{"compound": "C₁₀H₈Cl₂F₂N₂Pt", "space_group": "P-1", "method": "r2SCAN+D3(BJ)", "lattice constant a [Å]": 6.808, "lattice constant b [Å]": 7.004, "lattice constant c [Å]": 7.534, "density [g/cm³]": 2.644, "mean distance to the nearest neighbour [Å]": 1.278, "shortest distance from Pt to its first shell of neighbours [Å]": 2.011, "experimental value": "a = 6.956, b = 7.019, c = 7.63 Å (150 K, diffraction structure determination, on the paper's own axes)"}
{"compound": "Au₆In₅Bi", "space_group": "R32", "system": "+4.5% uniaxial strain along [1-100]", "method": "r2SCAN", "lattice constant a [Å]": 7.743, "lattice constant c [Å]": 16.68, "density [g/cm³]": 11.77, "mean distance to the nearest neighbour [Å]": 2.802, "shortest distance from Bi to its first shell of neighbours [Å]": 2.971, "longest distance from Bi to its first shell of neighbours [Å]": 3.019}
{"compound": "CrAl₃", "space_group": "I4/mmm", "method": "r2SCAN", "remark": "not the ground state", "lattice constant a [Å]": 3.834, "lattice constant c [Å]": 16.01, "density [g/cm³]": 3.752, "mean distance to the nearest neighbour [Å]": 2.711}
{"compound": "Si₃As₄", "space_group": "P-43m", "method": "r2SCAN", "lattice constant a [Å]": 5.327, "density [g/cm³]": 4.218, "mean distance to the nearest neighbour [Å]": 2.398}